{"compound": "MgZnS2", "space_group": "I-42d", "system": "+1% uniaxial strain along [110]", "method": "HISS", "calculated minimum direct energy gap [eV]": 4.467, "strain energy [meV per atom]": 0.482, "applied uniaxial stress (σ > 0 for tension) [GPa]": 0.733}
{"compound": "ordered Mg₀.₅Zn₀.₅O", "space_group": "P4/nmm, #129", "system": "P = 1.5 GPa", "lab value": "Mg0.5Zn0.5O (alloy, P63mc): band gap 4.5 eV (film)", "method": "HLE17", "calculated minimum direct energy gap [eV]": 3.810}
{"compound": "Ga₄Al₃NAs₆", "space_group": "R3m, #160", "system": "at the lattice parameters of Ga₄Al₃NP₆", "method": "DFT (r2SCAN)", "calculated minimum direct energy gap [eV]": 0.365}
{"compound": "BeZn₄SSe₄", "space_group": "R3m, #160", "method": "GW (G₀W₀@PBE)", "calculated minimum direct energy gap [eV]": 2.795}
{"compound": "potassium lanthanum niobium oxide KLa₂NbO₆", "space_group": "C2/m, #12", "system": "+2% (001) biaxial strain", "method": "hybrid DFT (HSE06)", "calculated minimum direct energy gap [eV]": 5.323, "strain energy [meV per atom]": 7.316, "mean in-plane stress (negative in compression) [GPa]": 3.575}
{"compound": "Li₂AgSbS₄", "space_group": "I-42m, #121", "system": "at the lattice parameters of Li₂AgAsS₄", "method": "DD-RSH-CAM", "calculated minimum direct energy gap [eV]": 3.216}
{"compound": "tin disulfide", "space_group": "Pbcn, #60", "lab value": "SnS2 (P-3m1): smallest direct gap 2.88 eV (optical measurement)", "method": "HISS+SOC", "calculated minimum direct energy gap [eV]": 0.399}
{"compound": "Li₃Sc₃Ag₃Al₂Ga", "space_group": "Imm2, #44", "system": "+1% (001) biaxial strain", "method": "mTASK", "calculated minimum direct energy gap [eV]": 0.409}